Formula & Space group & Case & experiment & Method & Result \\
\hline
cubic Sc$_3$LaAs$_4$ & Pm$\bar{3}$m & - & - & optB88-vdW & ΔH$_f$ -1.37 eV per atom \\
wurtzite MgS & - & - & - & GW (G0W0 from PBE) & calculated minimum vertical band gap 5.131 eV \\
NaCl-type CdSe & - & - & CdSe (P63mc): volume = 28.05 Å³/atom (diffraction) & DFT-PBEsol & V/N 22.4 Å3/atom \\
tetragonal ordered In$_{0.5}$Al$_{0.5}$Sb & P$\bar{4}$m2 & - & - & PET-OMAD-S (machine-learned potential) & V/N 31.7 Å3/atom \\
hexagonal CuRu$_3$ & P$\bar{6}$m2 & - & - & DFT-r2SCAN & elastic stiffness coefficient c$_{13}$ 156.1 GPa; elastic stiffness coefficient c$_{33}$ 446.2 GPa; elastic stiffness coefficient c$_{44}$ 92.47 GPa; Poisson's ratio (Voigt–Reuss–Hill average) 0.294; longitudinal wave speed c$_L$ in a polycrystal 6.174 km s⁻¹; polycrystalline shear wave velocity 3.333 km s⁻¹ \\
Hg2STe & P-4m2 & - & - & PET-OMAD-S (machine-learned potential) & V/N 29.8 Å3/atom \\
tetragonal Cu$_2$SrAs$_2$ & I4/mmm & - & - & DFT-r2SCAN & V/N 19.0 Å3/atom \\
LiGaAl & P63/mmc & - & - & DFT-PBEsol & ρ × λ parallel to the c axis 6.252 10⁻¹⁶ Ω m² \\
rock-salt KH & - & - & - & DFT (LDA) & polycrystalline shear wave velocity 2.791 km s⁻¹; elastic Debye temperature θ$_D$ 337.7 K \\
trigonal ordered In$_{0.5}$Al$_{0.5}$N & P3m1 & - & - & DFT-PBEsol & V/N 12.9 Å3/atom \\
BAl3As4 & R3m & - & - & PET-OMAD-S (machine-learned potential) & polycrystalline shear modulus in the Voigt-Reuss-Hill approximation 40.29 GPa; isotropic Young's modulus in the Voigt–Reuss–Hill (VRH) scheme 102.8 GPa; elastic stiffness coefficient c$_{11}$ 130.4 GPa; elastic stiffness coefficient c$_{12}$ 49.50 GPa; elastic stiffness coefficient c$_{13}$ 41.44 GPa; elastic stiffness coefficient c$_{33}$ 165.9 GPa \\
O3-RhNaO$_2$ & - & +1% biaxial strain parallel to (11$\bar{2}$0) & - & DFT-PBE & energy relative to the unstrained structure 1.632 meV/atom; mean in-plane stress σ$_∥$ (positive = tensile) 2.271 GPa \\